When P (Cmce) at ambient pressure is measured, the volume is 19.03 Å³/atom (293 K, diffraction).
Task: estimate the PBE+D3(BJ) result for orthorhombic elemental phosphorus (space group Cmce) (at 0.5 GPa).
Answer: volume per atom 17.3 Å^3/atom

In experiments on LaAlO3 (Pm-3m), the volume is 11.08 Å³/atom (diffraction).
Q: What does SevenNet-0 (machine-learned potential) give for cubic lanthanum aluminum oxide (space group Pm-3m)?
A: The volume per atom is 11.1 Å^3/atom.